NbNiP2 (Pnma): calculated and measured properties

Volume. Calculations give 13.84 Å³/atom with GGA-PBE and 13.71 Å³/atom with r²SCAN. Experiment gives 13.78 Å³/atom (diffraction).

Density. Calculations give 6.46 g/cm³ with r²SCAN and 6.4 g/cm³ with GGA-PBE. Experiment gives 6.25 g/cm³ (orthorhombic, directly measured density).